DFT results

Compound	Space group	System	Method	Remark	Result	expt.
Ta2NbC3	I4/mmm	(001) surface, 13.5 Å film	GGA-PBEsol	doubtful: it includes the strain energy of another functional's geometry	surface energy γ 1.8 J/m2	-
RuPt	P-6m2	-	PET-OMat-S (machine-learned potential)	-	atomic volume 15 Å³ per atom	-
monoclinic ordered Si0.5Ge0.5O2	No. 4	-	GGA-PBEsol	-	a 4.975 angstrom; lattice constant b 8.446 angstrom; unit-cell parameter c 5.095 angstrom; D_calc 2.927 g/cc; average nearest-neighbor distance 1.640 angstrom; lattice parameter β (conventional cell) 119.2 degrees	-
hexagonal HfWN2	No. 187	-	DFT-LDA	-	N(E) within ~0.2 eV of E_F 0.181 states/eV per atom; Fermi velocity averaged over the Fermi surface 2.850 10⁵ m/s; isotropic shear modulus μ (Hill approximation) 217.5 GPa; modulus of elasticity (Hill average) 537.5 GPa; stiffness matrix element C11 626.1 GPa; stiffness matrix element C12 203.7 GPa	-
CdTeMoO6	P-421m	-	r2SCAN+D3(BJ)	-	atomic volume 14 Å³ per atom	volume = 14.05 Å³/atom (diffraction)
tetragonal CsMn2P2	No. 139	neutral cesium vacancy, 25-atom simulation cell	r²SCAN	doubtful: the run may have ended in a false, metastable or unconverged electronic or spin state	N(E) within ~0.4 eV of E_F 0.539 states/eV per atom; spin polarisation of the electronic states near the Fermi level -39.03 %; net magnetic moment of the simulation cell (spin only) 20.74 μB; max. atomic spin moment m_s 2.074 μB	-
rhombohedral Sb2SeTe2	No. 160	-	PBE+D3(BJ)	-	atomic volume 29 Å³ per atom	Sb2SeTe2 (R-3m): volume = 30.32 Å³/atom (302 K, diffraction)
FeB-type titanium monoboride	-	phosphorus-for-boron substitution, 1 of 16 replaced	r²SCAN	-	energy of substitution -0.6 eV	-
cubic MnW	No. 221	-	GGA-PBEsol	doubtful	net spin moment 0.2 Bohr magnetons per atom	-
hR3-calcium disilicide	-	neutral silicon vacancy, 48-atom simulation cell	PBE+D3(BJ)	doubtful: the average over energy may be far from the value at the Fermi level itself, and can even change the other way	N(E) within ~0.4 eV of E_F 0.276 states/eV per atom	-
Ti2CoNi3Si6	Amm2	-	DFT-LDA	doubtful: the average over energy may be far from the value at the Fermi level itself, and can even change the other way	N(E) within ~0.4 eV of E_F 0.336 states/eV per atom	-
Ru2Br3I3	Amm2	Te substituting for I (site 2 of 2), 16.7% Te	PBE+D3(BJ)	-	N(E) within ~0.4 eV of E_F 0.686 states/eV per atom	-
orthorhombic OsPtO4	No. 65	-	MACE-MPA-0 (machine-learned potential)	-	bulk modulus 194 GPa	-
beta-Ge3N4	P63/m	(0001) surface, 6.2 Å film	HSE	-	EA 4.7 eV	-
orthorhombic TaVP2	No. 44	(100)-oriented surface, 4.9 Å thin film	GGA-PBE	-	E_vac − E_F 4.6 eV	-
orthorhombic MoW5	No. 65	(010)-oriented surface, 13.5 Å thin film	GGA-PBE	-	average nearest-neighbor distance 2.707 angstrom; z_max − z_min of the slab's atomic positions 11.12 angstrom; shortest interatomic distance d_min 2.672 angstrom	-